When NiInSn (R3m) is calculated with r2SCAN, the volume is 20 Å³/atom.
When I5LiNa4 (R-3m) (biaxial ε∥ = +1%, (11-20) plane) is calculated with PBEsol, the volume is 32 Å³/atom.
When Ni3In (P63/mmc) (-0.8% uniaxial strain along [0001]) is calculated with PET-OMat-S (machine-learned potential), the energy relative to the unstrained cell is 0.528 meV/atom and the uniaxial stress, positive in tension is -1.672 GPa.
When Ge2Ni2Np (I4/mmm) is calculated with r2SCAN (remark: not the ground state), the formation energy is -0.5 eV/atom.
We ran r2SCAN on AlAs4Ga5Sb2 (P3m1) (biaxial ε∥ = -1.2%, (0001) plane) and found that its volume is 24 Å³/atom.
We ran r2SCAN on anosovite-type tritantalum pentanitride (biaxial ε∥ = +0.5%, (100) plane) and found that its lattice constant a is 3.862 Å, its lattice constant b is 10.33 Å, its lattice constant c is 10.36 Å, its density is 9.850 g/cm³, its mean distance to the nearest neighbour is 2.000 Å and its shortest distance from N to its first shell of neighbours is 1.956 Å. As measured, Ta3N5 (Cmcm) has a = 3.886, b = 10.212, c = 10.262 Å (diffraction, on the paper's own axes). As measured, unstrained Ta3N5 (Cmcm) has a density of 9.85 g/cm³.
We ran PBEsol on TiNbCu8 (P4/m) and found that its volume is 12 Å³/atom.
When Co2Cu2MoTi3 (P4mm) is calculated with HSE06, the volume is 13 Å³/atom.
When GeMg2N4Si (I-42m) is calculated with PET-OMat-S (machine-learned potential), the elastic constant C44 is 108.3 GPa, the Poisson's ratio (Hill average) is 0.251, the longitudinal speed of sound in a polycrystal is 8.741 km/s, the transverse speed of sound in a polycrystal is 5.039 km/s and the elastic Debye temperature is 741.4 K.
We ran LDA on C6H4F4Br2Bi2 (P-1) and found that its volume is 16 Å³/atom.
We ran optB88-vdW+U on C8H12Cl4N4O2V2 (P-1) (P = 2 GPa) and found that its net magnetic moment is 0.1 μB/atom.
We ran PBEsol on MoTa6 (I4/mmm) (biaxial ε∥ = -3%, (110) plane) and found that its density of states within about 0.2 eV of the Fermi level is 1.128 states/eV per atom, its energy relative to the unstrained cell is 30.68 meV/atom and its mean in-plane stress, positive in tension is -10.42 GPa.
We ran HSE06 on Ag2F2SeSr2Te (Cm) and found that its energy relative to the P4mm order is 2.974 meV/atom.
When Au5Mn3 (Cmmm) (P = 6 GPa) is calculated with PBEsol+DMFT, the calculated band gap is 0.0 eV.
We ran HSE06+D3(BJ) on C6H2F4O2 (P21/c) (biaxial ε∥ = +1%, (010) plane) (remark: without LO-TO splitting) and found that its highest zone-center phonon frequency is 3513 cm-1.
When KSbTe2 (R3m) is calculated with PET-OMat-S (machine-learned potential), the shear modulus (Hill average) is 12.22 GPa, the Young's modulus (Hill average) is 31.54 GPa, the elastic constant C11 is 42.43 GPa, the elastic constant C12 is 17.13 GPa, the elastic constant C13 is 17.10 GPa and the elastic constant C33 is 38.83 GPa.
We ran PBEsol+U on a nanosheet of NpO5S (biaxially strained in plane by +3.6%) and found that its net magnetic moment is 0.1 μB/atom.
We ran DSH on Cd2HfO6Ti (R3) (+1.5% [0001] uniaxial strain) and found that its calculated smallest direct gap is 5.418 eV.
We ran PBEsol on CaO4Sb2 (I4/mmm) and found that its volume is 15 Å³/atom.
We ran PET-OMat-S (machine-learned potential) on Al6Co5Mn (Cmmm) and found that its lowest optical phonon at the zone centre (negative if imaginary) is 147.2 cm⁻¹.
We ran PBEsol+SOC on Fe2In3 (P-3m1) (+2% biaxial strain in the (0001) plane, other dimensions held) and found that its net magnetic moment is 0.9 μB/atom.
When FeCoNi (P3m1) (on the lattice of RuCoNi) is calculated with HSE06 (remark: doubtful: the cell isn't fully relaxed), the calculated band gap is 0.0 eV.
We ran GFN1-xTB (tight binding) on MgPb4SeTe4 (I4/mmm) and found that its shear modulus (Hill average) is 41.55 GPa, its Young's modulus (Hill average) is 107.1 GPa, its elastic constant C11 is 140.0 GPa, its elastic constant C12 is 115.8 GPa, its elastic constant C13 is -1.50 GPa and its elastic constant C33 is 254.8 GPa.
We ran PBEsol on Fe2Se3 (R-3) (spins ferromagnetic) and found that its lattice constant a is 6.066 Å, its lattice constant c is 15.12 Å, its density is 7.211 g/cm³ and its mean distance to the nearest neighbour is 2.358 Å.
When diaboleite (Cl2CuH4O4Pb2) is calculated with PBEsol+SOC, the net magnetic moment is 0.1 μB/atom.
We ran r2SCAN on InGa3P2Sb2 (Cmm2) (-3% uniaxial strain along [100]) and found that its volume is 25 Å³/atom.
We ran PBEsol on WCo (Pm-3m) (remark: not the ground state) and found that its largest spin moment on one atom is 1.244 μB.
We ran r2SCAN on Ni3PdPt2 (P2/m) (with the lattice vectors of Co2PdNi3) and found that its net magnetic moment is 0.5 μB/atom.
We ran PET-OMat-S (machine-learned potential) on MnPd8 (I4/mmm) (biaxial ε∥ = -0.5%, (110) plane) and found that its energy relative to the unstrained cell is 0.278 meV/atom and its mean in-plane stress, positive in tension is -0.622 GPa.
We ran rev-vdW-DF2 on HfSe3TeZr (Pm) and found that its volume is 26 Å³/atom.
We ran HSE06+D3 on CS14 (R-3m) and found that its volume is 28 Å³/atom. Measurements on it find a volume of 25.30 Å³/atom (diffraction).
We ran r2SCAN on LaTaO4 (lanthanum orthotantalate) (Pbca) and found that its mean electron effective mass is 0.59 m_e.